PdCoGe (space group P4/nmm, no. 129) was studied in PET-OMat-S (machine-learned potential) (remark: without LO-TO splitting), where its ω_max(Γ) equals 287 cm^-1. An atomically thin sheet of SnZrSe4 (in-plane strain: -0.75%, biaxial) was studied in PBE, where its WF equals 5.81 eV. Within GLLB-SC, ordered Ga0.5Al0.5N (space group P3m1, no. 156) is found to have a conduction-band effective mass of 0.27 m_e. Mn3Co2Ni7 (space group P2/m) was studied in PBEsol, where its enthalpy of formation equals -0.04 eV per atom. Within PBE, LaYAl2O6 (space group I-42m) (+0.8% biaxial strain in the (001) plane) (remark: doubtful) is found to have a hole effective mass (harmonic mean over directions) of 1.140 m_e. Within PBE+D3(BJ), an atomically thin sheet of SnSSe is found to have an ionisation energy of 6.12 eV. Within PBE, an atomically thin sheet of MgSnO2 (-3% uniaxial strain along the shortest lattice vector) is found to have a nearest-neighbor distance averaged over all atoms of 2.052 Å, a thickness between the outermost atoms of 1.495 Å, a shortest Sn–neighbor distance in the first coordination shell of 2.256 Å, a longest Sn–X distance (X = first-shell neighbor) of 2.259 Å and an in-plane transverse strain of 2.006 %. Within PBE+D3(BJ), ReMoS3Se (space group P3m1, no. 156) (under biaxial strain of +2.4% in the (0001) plane) is found to have a computed band-gap energy of 0.00 eV. Within PBEsol, HoLiSe2 (space group R-3m, no. 166) is found to have a maximum local spin moment of 3.693 Bohr magnetons. Within r²SCAN, CuGaSiO4 (space group I212121) (at 3 GPa) (remark: doubtful) is found to have a hole effective mass (harmonic mean over directions) of 8.009 m_e. NbMo3S8 (space group P-6m2, no. 187) was studied in PBEsol (remark: doubtful: it includes the strain energy of another functional's geometry), where its enthalpy of formation equals -1.18 eV per atom. cubic SRO was studied in PBE (remark: not the ground state), where its mean atomic volume equals 12.6 Å3/atom. Experiment gives SrRuO3 (Pnma) a volume of 12.08 Å³/atom (diffraction).